DFT results

Calculations on rhombohedral GeBi<sub>2</sub>Te<sub>4</sub> (space group R-3m) (P = 1.5 GPa) with rev-vdW-DF2 yield a calculated band gap of 0.42 eV. Experiment gives GeBi2Te4 (R-3m) at ambient pressure a band gap of 0.2 eV (0 K).

Calculations on hexagonal RuPBr (space group P-6m2) (P = 1 GPa) with r2SCAN meta-GGA yield a magnetic moment of 0.63 μB/atom.

Calculations on a free-standing 2D crystal of WPBr with HSE06 hybrid DFT yield a calculated band gap of 1.03 eV.

Calculations on a free-standing 2D crystal of YCl (ε<sub>biax</sub> = +1.2% in plane) with GGA-PBE yield a work function of 4.78 eV.

Calculations on W3GeSi5 (space group Imm2) with GGA-PBE yield a lattice constant a of 3.251 Å, a lattice constant b of 9.762 Å, a lattice constant c of 7.937 Å, a density of 10.08 g/cm³, a mean distance to the nearest neighbour of 2.607 Å and a shortest distance from Ge to its first shell of neighbours of 2.652 Å.

Calculations on monoclinic LaLuO<sub>3</sub> (space group P2<sub>1</sub>/m) with GGA-PBEsol yield a shortest distance from O to its first shell of neighbours of 2.180 Å and a longest distance from O to its first shell of neighbours of 2.591 Å.

With GGA-PBE, we obtain for tetragonal HfCoNiSi<sub>2</sub> (space group I-4m2) a volume of 13.5 Å³/atom.

With vdW-DF2, we obtain for trigonal Ge<sub>2</sub>Au<sub>2</sub>Te<sub>5</sub> (space group P-3m1) (ordered, space group P-3m1, 14% unlike pairs) (remark: doubtful: it includes the strain energy of another functional's geometry) a formation energy of 0.04 eV/atom.

Calculations on BeSc2P2S (space group P-6m2) with PET-OMat-S (machine-learned potential) yield a formation energy of -0.94 eV/atom.

Calculations on tetragonal BaMoSe<sub>4</sub> (space group I4<sub>1</sub>/a) with GGA-PBEsol yield a volume of 30.7 Å³/atom.

Calculations on monoclinic MgSn<sub>2</sub>CoO<sub>4</sub> (space group Pm) with GGA-PBEsol yield a magnetic moment of 0.00 μB/atom.

Calculations on willemite-II Si3N4 (space group I-43d) (-1.5% uniaxial strain along [111]) with PET-OMat-S+D3(BJ) (machine-learned potential) yield a volume of 9.5 Å³/atom. In the lab, unstrained Si3N4 (P63/m) shows a volume of 10.40 Å³/atom (295 K, diffraction).